First-principles data

rhombohedral NaScSTe (R3m, #160); DFT (PBE); lowest optical-branch frequency at the BZ center (negative for an imaginary mode): 111.5 cm⁻¹
rhombohedral VGaC₂ (R3m, No. 160), (112̄0)-oriented surface, 9.8 Å film; DFT-LDA; ionisation energy: 4.71 eV
rhombohedral Al$_{2}$CO (R3m, #160); DFT (PBEsol); length of lattice vector a: 3.232 Å; c lattice constant: 15.11 Å; calculated density: 2.988 g/cm³; nearest-neighbor distance averaged over all atoms: 1.915 Å; average distance d$_{avg}$ from O to the 4 nearest atoms: 1.997 Å [observed: Al2CO (wurtzite type, P63mc): density 3.09 g/cm³ (X-ray density, x-ray diffraction)]
hexagonal tantalum tungsten nitride TaWN$_{2}$ (P$\bar{6}$m2, #187), (11$\bar{2}$0) slab, 7.3 Å slab; DFT (PBE); nearest-neighbor distance averaged over all atoms: 2.125 Å; separation of the film's two opposite outermost atomic planes: 5.711 Å; shortest nearest-neighbor distance: 2.037 Å
Ti3Ag (P63/mmc), (0001) surface, 9.6 Å film; DFT (PBEsol); nearest-neighbor distance averaged over all atoms: 2.802 Å; separation of the film's two opposite outermost atomic planes: 7.107 Å; shortest nearest-neighbor distance: 2.774 Å
monoclinic ordered Zr$_{0.5}$Ti$_{0.5}$Si$_{0.5}$Ge$_{0.5}$ (P2$_{1}$/m, #11), (100) slab, 9.7 Å slab; DFT (PBEsol); γ$_{surf}$: 2.13 J m⁻²
L10 PdNi (P4/mmm), (110) surface, 3.8 Å film; DFT (PBEsol); nearest-neighbor distance averaged over all atoms: 2.452 Å; separation of the film's two opposite outermost atomic planes: 1.992 Å; shortest nearest-neighbor distance: 2.411 Å
2H-GaP, (10$\bar{1}$0) slab, 16.8 Å slab; DFT (PBE); calculated band gap: 1.41 eV [observed: GaP (P63mc): band gap 2.19 eV (nanostructure, film, 10 K, photoluminescence excitation)]
monoclinic yttrium scandium tantalum oxide YScTa$_{2}$O$_{8}$ (P2, #3); DFT (PBEsol); transverse elastic wave velocity in the polycrystal: 2.641 km/s; Debye temperature from elastic wave velocities: 384.5 K
trigonal Pt-Cu-Al compound PtCuAl$_{3}$ (P3m1, #156), point defect Pd$_\text{Pt}$, (0001)-oriented, in-plane biaxial strain of +2%, 1 of 9 sites doped; PET-OMat-S (machine-learned potential); substitutional energy: 0.58 eV
Heusler LiPd2Ge (Fm-3m), neutral Pd vacancy, 32-atom cell, from the pure elements; PET-OMAD-S (machine-learned potential); formation enthalpy: 1.02 eV
WMoN2 (P3m1); SevenNet-0 (machine-learned potential); atomic volume: 12.0 Å³ per atom